Y2SnC [P63/mmc] | r2SCAN | formation energy per atom: -0.72 eV atom⁻¹
Ni₂FeGaN [P4/mmm, no. 123] | HSE06 | formation energy per atom: -0.21 eV atom⁻¹
Hf₄SnBN₄ [I4/m, no. 87] | RPA@r2SCAN | formation energy per atom: -1.07 eV atom⁻¹
D019 Co₃Mo | PBEsol | formation energy per atom: -0.11 eV atom⁻¹; vs measured: formation enthalpy -21.2 kJ/mol (298 K, solid-electrolyte emf data)
Sr₂MnNbO₆ [Fm-3m, no. 225], starting from the I4/mmm structure | PBEsol (remark: doubtful) | formation energy per atom: -2.78 eV atom⁻¹
Y₂TiLi₆ [P6/mmm, no. 191] | MACE-MPA-0 (machine-learned potential) | formation energy per atom: 0.28 eV atom⁻¹
W₂CrRuN₄ [P3m1, no. 156] | SevenNet-0 (machine-learned potential) | formation energy per atom: -0.07 eV atom⁻¹
PtVMoSe₆ [Cm, no. 8] | MS2 (remark: doubtful: it includes the strain energy of another functional's geometry) | formation energy per atom: -0.52 eV atom⁻¹
CrN [P6₃/mmc, no. 194] | MACE-MPA-0 (machine-learned potential) | formation energy per atom: -0.47 eV atom⁻¹; vs measured: CrN (Fm-3m): formation enthalpy -117 kJ/mol (298 K)
C₄H₁₀N₂S₄ [P2₁/c, no. 14] | r2SCAN+D3(BJ) | formation energy per atom: -0.16 eV atom⁻¹
CoPt₃Ni₄ [C2/m, no. 12] | SevenNet-l3i5 (machine-learned potential) | formation energy per atom: 0.00 eV atom⁻¹
Pb₂Ca₂SbBiSe [I4mm, no. 107] | MS1 (remark: doubtful: it includes the strain energy of another functional's geometry) | formation energy per atom: -0.58 eV atom⁻¹
TaPt₅ [C2/m, no. 12] | PET-OMat-S (machine-learned potential) | formation energy per atom: -0.55 eV atom⁻¹
Zn₂Al₂SiGeO₈F₂ [C2, no. 5] | r2SCAN | formation energy per atom: -2.61 eV atom⁻¹
Li₇Au₂ [P-31m, no. 162] | PBEsol | formation energy per atom: -0.25 eV atom⁻¹
SrGeH₆ [Fm-3m, no. 225] | SevenNet-0 (machine-learned potential) | formation energy per atom: -0.07 eV atom⁻¹